First-principles data

yellow-phase RbSnI3 (Pnma)
functional: r²SCAN+rVV10
cell volume per atom: 41.2 Å³/atom
measured: volume 41.84 Å³/atom (diffraction)

Rb2C3O3 (P-62m)
functional: r2SCAN
cell volume per atom: 17.3 Å³/atom

Pd2YSi2 (I4/mmm)
functional: PBEsol
cell volume per atom: 16.6 Å³/atom

SrSiF6 (Fm-3m)
functional: r2SCAN
cell volume per atom: 17.2 Å³/atom

YC4 (Cmcm)
functional: r2SCAN
cell volume per atom: 11.9 Å³/atom

Li2Mg2O5 (P-3m1)
functional: r²SCAN+rVV10
cell volume per atom: 9.2 Å³/atom

Re3Sc2Si4 (P21/c)
functional: r2SCAN
cell volume per atom: 15.0 Å³/atom
measured: Re3Sc2Si4 (P41212): volume 15.04 Å³/atom (diffraction)

Cd2As3I (C2/c)
functional: r²SCAN+rVV10
cell volume per atom: 26.6 Å³/atom
measured: volume 26.35 Å³/atom (diffraction)

Li2Ge2O5 (Pmn21)
functional: r2SCAN
cell volume per atom: 10.4 Å³/atom

IrHfSi (P-62m)
functional: PBEsol
cell volume per atom: 15.4 Å³/atom

Mo2P3 (P63/mmc)
functional: r2SCAN
cell volume per atom: 15.6 Å³/atom

KTaB2O6 (Pna21)
functional: r²SCAN+rVV10
cell volume per atom: 12.8 Å³/atom

TiK2Cl6 (I4/m)
functional: r²SCAN+rVV10
cell volume per atom: 25.3 Å³/atom
measured: TiK2Cl6 (Fm-3m): volume 26.08 Å³/atom (diffraction)

monoclinic CoSb2 (P21/c)
functional: r2SCAN
cell volume per atom: 20.1 Å³/atom

NaLaSe2 (R-3m)
functional: r2SCAN
cell volume per atom: 28.6 Å³/atom

NbIrSr2O6 (I4/m)
functional: r²SCAN+rVV10
cell volume per atom: 12.5 Å³/atom

Fe2LiP2 (I4/mmm)
functional: PBE
cell volume per atom: 12.8 Å³/atom

ThCeN2Te (I4mm)
functional: r2SCAN
cell volume per atom: 21.3 Å³/atom

BiPd5CsS2 (Amm2)
functional: r²SCAN+rVV10
cell volume per atom: 21.3 Å³/atom

AlYO3 (R-3c)
functional: r2SCAN
cell volume per atom: 10.1 Å³/atom
measured: AlYO3 (P63/mmc): volume 12.34 Å³/atom (diffraction)

Ba2Ra2P2O (I4/mmm)
functional: r²SCAN+rVV10
cell volume per atom: 32.5 Å³/atom

CaOHF (Pmn21)
functional: HSE06
cell volume per atom: 12.3 Å³/atom

IrLaB (P213)
functional: r2SCAN
cell volume per atom: 18.0 Å³/atom

Li3SrPb2 (P6/mmm)
functional: PBEsol
cell volume per atom: 25.4 Å³/atom